Calculated properties

TiAu₂Ag₆ [C2/m] by MACE-MPA-0 (machine-learned potential) → formation energy -0.05 eV/atom
VHfTaS₆ [R3̄], R3̄-ordered, unlike-pair fraction 0% by r2SCAN+D3(BJ) → volume 19.8 Å³/atom
C₆H₆N₂O₄Se [Cc], in the C₆H₆N₂O₄S lattice by r2SCANh → theoretical band gap 3.66 eV
Be2SSe [I-42d], -1% biaxial strain in the (100) plane by DFT-HSE06 → theoretical band gap 3.59 eV
Cd2Hg2SeTe3 [Amm2] by Stillinger-Weber (force field) → volume 32.3 Å³/atom
Cd₂ZnS₂Se [P3m1], 6 GPa by HSE06@PBE → theoretical band gap 1.69 eV
HgFeC₄N₄S₄ [I4̄] by DFT-r2SCAN → lattice constant a 11.26 Å, lattice constant c 4.388 Å, density 2.916 g/cm³, mean distance to the nearest neighbour 1.462 Å
Cu₂GaFeO₄ [P6̄m2] by DFT-HSE06 → magnetic moment 0.62 μB/atom
K₂ZrTiO₆ [Cm], uniaxial ε_[100] = +1.6%, ε⊥ = 0 by r2SCAN+rVV10 → energy relative to the unstrained cell 1.629 meV/atom, uniaxial stress, positive in tension 2.446 GPa
C₅H₅ClIN [P2₁/m] by HSE06+D3 → theoretical band gap 3.07 eV
BaPdAs [P-6m2] by DFT-PBEsol → elastic constant C33 90.00 GPa, elastic constant C44 24.87 GPa, Poisson's ratio (Hill average) 0.329, longitudinal speed of sound in a polycrystal 3.839 km/s, transverse speed of sound in a polycrystal 1.938 km/s, elastic Debye temperature 220.3 K
SiS₂ [Pa3̄] by PBEsol+D3(BJ) (remark: doubtful: it includes the strain energy of another functional's geometry) → energy relative to the C2/m structure 188.2 meV/atom
WCr₂PtC [P4/mmm], (001)-plane biaxial strain: +1%, cell clamped out of plane by DFT-r2SCAN → magnetic moment 0.00 μB/atom
SiGeO4 [Cmmm] by SCAN → formation energy -2.38 eV/atom
Sc4AsS4 [C2/m], +1.5% uniaxial strain along [100] by DFT-r2SCAN → density of states within about 0.2 eV of the Fermi level 0.266 states/eV per atom, energy relative to the unstrained cell 1.525 meV/atom, uniaxial stress, positive in tension 1.555 GPa
Nb3NiO8 [Cm] by SevenNet-0 (machine-learned potential) → volume 13.8 Å³/atom
CaOF [C2/m], (001) plane strained biaxially by +3.6% by SevenNet-0 (machine-learned potential) → energy relative to the unstrained cell 11.82 meV/atom, mean in-plane stress, positive in tension 3.723 GPa
Ca₂CN₂H₂ [P3̄m1] by DFT-HSE06 → formation energy -0.79 eV/atom
Ru₂PtAl₃ [P4/mmm], 20 GPa by PBEsol+DMFT → largest lasting moment of a d shell in the paramagnet 0.058 μB, largest instantaneous moment of a d shell 1.321 μB, mass enhancement of the quasiparticles 1.083
ZrMnIr [Imma] by BLYP → density of states within about 0.2 eV of the Fermi level 0.995 states/eV per atom, largest spin moment on one atom 2.108 μB
Ac₂SeTeH₂ [P3̄m1] by DFT-PBEsol → volume 22.7 Å³/atom
Mg₄ZrAg₅ [P4/mmm] by WC → formation energy -0.22 eV/atom
ScSb₃Se₄Te₂ [Cm], under uniaxial strain of -2% in the [010] direction by rev-vdW-DF2 → volume 28.4 Å³/atom
Xe [Im3̄m], sheared by +3.6% between the [001] and [110] axes by MGGAC (remark: doubtful) → hole mass (harmonic mean over directions) 2.285 m_e
ordered Sn₀.₂₅Si₀.₂₅Ge₀.₅ [Pmm2] by sX-LDA → theoretical band gap 0.00 eV
LaScP2 [R-3m] by OFR2 → volume 22.5 Å³/atom
ordered Pt₃Al₀.₅In₀.₅ [P4/mmm], P4/mmm-ordered, unlike-pair fraction 33% by DFT-HSE06 → theoretical band gap 0.00 eV
RhBiSe [P2₁3] by revTPSS → volume 20.8 Å³/atom
Sb2Te3 [R-3c] by DFT-PBEsol (remark: without LO-TO splitting) → highest zone-center phonon 151 cm-1 [experiment: Sb2Te3 (rhombohedral, R-3m): highest zone-centre phonon = 165 cm⁻¹ (Raman spectroscopy)]
Nb₄Re [I4/m] by DFT-r2SCAN → volume 17.2 Å³/atom
Sc2IrRuCo4C2 [I4/mmm] by PET-OMat-S (machine-learned potential) → lowest optical phonon at the zone centre (negative if imaginary) 91.96 cm⁻¹
Mn₃NiAl₄ [C2/m] by SCAN+rVV10 → magnetic moment 1.16 μB/atom